DFT results

Crystal	Space group	System	Method	Remark	Result	experimental value
Ca2RuSi2	C2/m	(010) surface, 8.5 Å film	r2SCAN meta-GGA	-	density of states within about 0.2 eV of the Fermi energy 0.420 states/eV per atom	-
V9Ir	C2/m	-	r²SCAN-L	-	density of states within about 0.2 eV of the Fermi energy 1.173 states/eV per atom	-
(010) BaMg5Pt2 surface	#71	8.2 Å film	r²SCAN+SOC	doubtful	density of states within about 0.2 eV of the Fermi energy 0.467 states/eV per atom	-
hexagonal FeGe	P6/mmm	-	HSE12s	-	density of states within about 0.2 eV of the Fermi energy 0.261 states/eV per atom; spin polarization ratio near the Fermi energy -4.80 %; maximum site-projected spin moment 2.908 μ_B	ordered moment = 1.5 μB (B35-type hexagonal kagome (CoSn type), single crystal, for Fe, neutron scattering)
Hf2TiNbN4	R3m	-	HISS	-	density of states within about 0.2 eV of the Fermi energy 0.292 states/eV per atom	-
(010) Hf3Rh2PdGaAl2 surface	#38	18.6 Å film	HSE06 hybrid DFT	-	density of states within about 0.2 eV of the Fermi energy 0.403 states/eV per atom	-
TiIn	-	(001) film, about 10 Å thick ({10-10} on the underlying hexagonal axes), with Cd for the outermost In	HSE06 hybrid DFT	-	density of states within about 0.2 eV of the Fermi energy 0.389 states/eV per atom; spin polarization ratio near the Fermi energy -19.31 %; maximum site-projected spin moment 1.530 μ_B	-
(101) YSc4Pd5 surface	#123	13.0 Å film	r²SCAN+SOC	-	density of states within about 0.2 eV of the Fermi energy 0.588 states/eV per atom	-
NiCu6	C2/m	(001) surface, 22.5 Å film	DFT (PBEsol)	-	density of states within about 0.2 eV of the Fermi energy 0.416 states/eV per atom	-
(001) Ca8Y surface	#139	10.9 Å film	r2SCAN meta-GGA	doubtful	density of states within about 0.2 eV of the Fermi energy 1.171 states/eV per atom	-
Fe2Ga2S5	#194	sheet, 1 layer	DFT-LDA	not the ground state; doubtful: the cells may differ in a second way, such as a distortion that only some of them made, so their differences needn't come from the stated change	density of states within about 0.2 eV of the Fermi energy 0.844 states/eV per atom	-
Pd5Sn	C2/m	(100) surface, 12.4 Å film	r²SCAN+SOC	-	density of states within about 0.2 eV of the Fermi energy 0.734 states/eV per atom	-
(010) TiRu6Al5 surface	#65	19.0 Å film	r2SCAN meta-GGA	-	density of states within about 0.2 eV of the Fermi energy 0.761 states/eV per atom	-
(10-11) La2Pd6In surface	#164	11.6 Å film	DFT (PBEsol)	-	density of states within about 0.2 eV of the Fermi energy 0.305 states/eV per atom	-
Au8Zn2Sn	C2/m	(100) surface, 21.2 Å film	vdW-DF-cx	-	density of states within about 0.2 eV of the Fermi energy 0.270 states/eV per atom	-
(001) BaMgAg surface	#62	9.0 Å film	DFT (PBEsol)	doubtful	density of states within about 0.2 eV of the Fermi energy 0.787 states/eV per atom	-